HSE run on Ba2H3Br (space group P-3m1) finished: lattice parameter a = 4.447 Å, unit cell dimension c = 7.640 Å, ρ_calc = 4.538 g/cm3, mean nearest-neighbour (NN) spacing = 2.773 Å [experiment: a = 4.449, c = 7.545 Å (diffraction)]
DFT-LDA run on Ni9InSn2 (space group P4/mmm) finished: density of states N(E) averaged over approximately EF ± 0.4 eV = 1.087 states/eV per atom, max. atomic spin moment ms = 0.001 μ_B
r²SCAN run on Mg2Hg2SSe3 (space group R3m) finished: calculated Eg = 0.4 eV
HSE run on Ca2Lu2O5 (space group P4/mmm) (remark: doubtful: the cell is unstable against strain in DFT) finished: C11 = 151.6 GPa, C12 = 165.8 GPa, C13 = 65.69 GPa, C33 = 147.1 GPa, C44 = 16.24 GPa